Calculated properties

Formula	Symmetry	experiment	Theory	Remark	Mean atomic volume [Å3/atom]
tetragonal Cu₂PtNi₅Co₄	I4/mmm	-	EAM (force field)	-	11
α-MnSe	-	volume = 20.66 Å³/atom (diffraction)	LDA	not the ground state	17
cubic Hf₃MgAs₄	Pm-3m	-	HISS	-	20
rhombohedral BiCd₂SbO₆	R-3	-	r2SCAN	-	14
orthorhombic PdPtTi₂	Cmmm	-	PBEsol	-	15
Hg4SnPb3S4	P3m1	-	r2SCAN	-	29
tetragonal HfRb₂ClBr₅	I4mm	-	r²SCAN+D3(BJ)	-	32
trigonal Ca₂H₃Br	P-3m1	-	PET-OMat-S (machine-learned potential)	-	15